Computed values

r2SCAN run on rhombohedral Ba4In3 in R-3m finished: energy of formation = -0.46 eV per atom
r²SCAN+rVV10 run on triclinic C3H7O2N in P-1 finished: energy of formation = -0.50 eV per atom [lab value: formation enthalpy -517.1 kJ/mol]